Simulation summary

Q: What does LDA give for α-Sn (Fd-3m)?
A: The DOS near EF (about ±0.2 eV) is 0.101 states/eV per atom, the Hill-averaged shear modulus GH is 27.71 GPa, the Hill Young's modulus EH is 69.15 GPa, the C11 is 72.21 GPa, the C12 is 32.36 GPa and the C44 is 34.57 GPa.
Experimentally, it has a C11 of 69.1 GPa (α (diamond cubic)), a C12 of 29.3 GPa (gray tin) and a C44 of 36.2 GPa (gray tin). Experimentally, Sn (I41/amd) has a shear modulus of 20.8 GPa (polycrystal, rolled). Experimentally, Sn (β, I41/amd) has a Young's modulus of 50 GPa.

Q: What does PBE give for trigonal C2Si (P3m1) (-3.6% biaxial (0001) strain at constant perpendicular cell length)?
A: The E(ε) − E(0) is 48.84 meV/atom and the mean in-plane stress σ∥ (positive = tensile) is -25.95 GPa.

Q: What does LDA give for rhombohedral ordered In0.5Ga0.5S (R3m) (biaxially strained by +1% in the (0001) plane)?
A: The me* is 0.12 m_0.

Task: estimate the PET-OMat-S (machine-learned potential) result for TaTi3O8 (Cmmm).
Answer: Hill-averaged shear modulus GH 102.1 GPa and Hill Young's modulus EH 264.2 GPa

Task: estimate the PET-MAD-S 1.6 (machine-learned potential) result for trigonal CoNi2Si6 (P-3m1) (biaxially strained by -1.5% in the (0001) plane).
Answer: cell volume per atom 12.4 A^3/atom

Task: estimate the WC result for Ni2PdCuSn4 (P2/m).
Answer: DOS near EF (about ±0.2 eV) 0.458 states/eV per atom

Q: What does PBEsol give for NbWSi4 (Amm2) (+0.75% biaxial strain in the (010) plane)?
A: The DOS near EF (about ±0.2 eV) is 0.603 states/eV per atom.

Q: What does PET-OMat-S (machine-learned potential) give for tetragonal BaCrSb2 (I4/mmm) ([001] axis strained uniaxially by +0.8%)?
A: The cell volume per atom is 31.3 A^3/atom.

Task: estimate the PBE result for tetragonal Al2GaInP4 (P-4m2).
Answer: C33 113.8 GPa, C44 54.56 GPa, VRH Poisson's ratio 0.260, empirical-model Hv 6.485 GPa, longitudinal acoustic velocity (polycrystalline average) 6.238 km/s and S-wave velocity of the polycrystalline material 3.555 km/s

Q: What does PBE give for cubic Ag3Pt (Pm-3m) (biaxially strained by +0.75% in the (001) plane)?
A: The computed energy band gap is 0.00 eV.

Task: estimate the PET-OMat-S (machine-learned potential) result for trigonal Pb3SeSi (P3m1).
Answer: bulk modulus 26 GPa

Task: estimate the PBEsol result for HFeO2 (P-1).
Answer: a 3.084 Å, b-axis length 3.756 Å, cell parameter along the c axis 6.174 Å, mass density 4.262 g/cm3, average nearest-neighbor distance ⟨dNN⟩ 1.568 Å and d_min(H–first shell) 1.209 Å
In the lab, HFeO2 (goethite, Pnma) shows a density of 4.3 g/cm³ (specific gravity).

Task: estimate the PBE result for InN.
Answer: cell volume per atom 16.0 A^3/atom
When InN (P63mc) is measured, the volume is 15.39 Å³/atom (diffraction).

Task: estimate the GFN1-xTB (tight binding) result for BN (P-6m2) (+3% uniaxial strain along [11-20]).
Answer: computed smallest direct gap 3.870 eV
Experiment gives BN (hexagonal (layered), P63/mmc) a smallest direct gap of 6.42 eV (film, 300 K, photocurrent excitation spectroscopy).

Task: estimate the MACE-MPA-0 (machine-learned potential) result for trigonal Cu2GaInO4 (P-3m1).
Answer: formation energy per atom -1.33 eV per atom

Q: What does PBEsol give for monoclinic Al3N8Ta3 (Pm) (+1.5% biaxial (001) strain at constant perpendicular cell length)?
A: The orientationally averaged effective hole mass (harmonic average) is 1.340 m_0, the E(ε) − E(0) is 5.381 meV/atom and the mean in-plane stress σ∥ (positive = tensile) is 4.347 GPa.